crystal	space group	system	functional	remark	result	measured
orthorhombic ordered Hf₀.₇₅Ti₀.₂₅O₂	C222	+1% (001) biaxial strain	GGA-PBE	doubtful	hole mass (harmonic mean over directions) 3.175 m_e	-
rhombohedral Ge₃C	R3m	-	GFN1-xTB (tight binding)	-	density of states within about 0.2 eV of the Fermi level 0.122 states/eV per atom; shear modulus (Hill average) 28.92 GPa; Young's modulus (Hill average) 78.64 GPa; elastic constant C11 117.7 GPa; elastic constant C12 87.23 GPa; elastic constant C13 60.27 GPa	-
orthorhombic chromium sulfur bromide (CrSBr)	Pmmn	pressure: 6 GPa	vdW-DF-cx	without LO-TO splitting	highest zone-center phonon frequency 381 cm-1	CrSBr (orthorhombic layered, Pmmn) at ambient pressure: highest zone-centre phonon = 367.5 cm⁻¹ (single crystal, Raman scattering)
orthorhombic intermetallic CoAl₂	Cmmm	-	LDA	-	volume 12 Å³/atom	-
rhombohedral ordered SnS₀.₅Se₀.₅	R-3m	-	GGA-PBE	-	volume 26 Å³/atom	-
GdPtSi2	Immm	-	PBE+U	-	net magnetic moment 0.0 μB/atom	-
trigonal potassium aluminum molybdate (KAlMo₂O₈)	P-3m1	-2.4% (0001) biaxial strain	GGA-PBE	-	computed band gap 3.9 eV	-
monoclinic ordered CdS₀.₇₅Te₀.₂₅	Cm	pressure: 4 GPa	GGA-PBEsol	doubtful: it relaxed to a cell whose proportions differ from the given one's by over 8%	volume 24 Å³/atom	-
anatase TiO2	I41/amd	-	GGA-PBEsol	-	hole mass (harmonic mean over directions) 1.410 m_e	hole mass = 0.8 m_e (anatase)
In2SeS	R3m	-	PBE+D3(BJ)	-	elastic constant C33 35.14 GPa; elastic constant C44 10.39 GPa	-
monoclinic ruthenium cobalt platinum silicide (RuCo₂PtSi₈)	P2/m	-	LDA	doubtful: it includes the strain energy of another functional's geometry	formation energy -0.5 eV/atom	-
hexagonal intermetallic RuIr	P-6m2	+1% biaxial strain in (10-10), no Poisson relaxation	GGA-PBEsol	-	mean distance to the nearest neighbour 2.680 Å; shortest distance from Ir to its first shell of neighbours 2.680 Å; longest distance from Ir to its first shell of neighbours 2.735 Å	-
IrPtGe2	Pmn21	+0.8% biaxial strain in the (001) plane	PET-OMat-S (machine-learned potential)	-	energy relative to the unstrained cell 1.752 meV/atom; mean in-plane stress, positive in tension 2.131 GPa	-
Zn3SeTe2	P3m1	-	PET-MAD-S 1.6 (machine-learned potential)	-	volume 27 Å³/atom	-
orthorhombic ordered W₀.₅Mo₀.₅	Cmmm	-	PET-OMat-S (machine-learned potential)	-	volume 16 Å³/atom	-
tetragonal copper zinc tin sulfide (Cu₂ZnSnS₄)	I-42m	+1.5% [001] uniaxial strain	GGA-PBE	-	mean transverse strain -0.556 %	-
monoclinic ordered Zr₀.₂₅Ti₀.₇₅O₂	Cm	-1% (100) biaxial strain	GFN1-xTB (tight binding)	doubtful	hole mass (harmonic mean over directions) 4.016 m_e	-
Zn2PI	Cm	on the lattice of Mn2PI	GGA-PBE	-	density of states within about 0.2 eV of the Fermi level 0.198 states/eV per atom; mean Fermi velocity 4.044 10⁵ m/s	-
Ru3Ir5	Amm2	+1.2% biaxial strain in the (001) plane	r²SCAN	-	energy relative to the unstrained cell 8.475 meV/atom; mean in-plane stress, positive in tension 8.152 GPa	-
monoclinic manganese tin molybdenum oxide (Mn₂SnMoO₇)	Cm	+2% biaxial strain in (001), no Poisson relaxation	LDA	-	mean distance to the nearest neighbour 1.893 Å; shortest distance from Sn to its first shell of neighbours 1.965 Å; longest distance from Sn to its first shell of neighbours 2.279 Å	-
monoclinic ordered Sn₀.₄Ge₀.₆	Cm	+2.25% biaxial strain in (001), no Poisson relaxation	LDA	-	density of states within about 0.2 eV of the Fermi level 0.082 states/eV per atom	-
orthorhombic In₃P₂As	C222₁	-	PBEsol+D3	-	bulk modulus 64 GPa	-
cubic BZO	-	+1.5% (001) biaxial strain	AM05	-	mean electron effective mass 0.48 m_e	-
HfSiO4	P-3m1	-	TPSS	-	computed smallest direct gap 4.367 eV	-
rutile stannic oxide	P4₂/mnm	+1.5% [100] uniaxial strain	SevenNet-l3i5 (machine-learned potential)	-	lowest optical phonon at the zone centre (negative if imaginary) 115.9 cm⁻¹	-
tetragonal lanthanum copper oxysulfide (LaCuOS)	P4/nmm	-	PW91	-	computed band gap 1.8 eV	band gap = 3.1 eV
tetragonal barium hafnium germanide (BaHfGe)	P4/nmm	-	GGA-PBE	-	density of states within about 0.2 eV of the Fermi level 1.247 states/eV per atom	-
orthorhombic hafnium tin oxide (HfSn₃O₈)	Pmmm	+4.5% (010) biaxial strain	GGA-PBE	-	computed smallest direct gap 0.299 eV	-
SbVAs2F2	P-6m2	-3% biaxial strain in the (0001) plane	PBE+D3(BJ)	-	strain normal to the (0001) plane 0.993 %	-
monoclinic Mn₂S₃O₈	C2/c	-	PBE+U	-	formation energy -1.8 eV/atom	-
rhombohedral ordered Ge₀.₂₅Si₀.₇₅	R3m	pressure: 3 GPa	PET-OMAD-S (machine-learned potential)	-	volume 20 Å³/atom	-
Cd3H4O5	P-3m1	-	MACE-MPA-0+D3(BJ) (machine-learned potential)	-	bulk modulus 37 GPa	-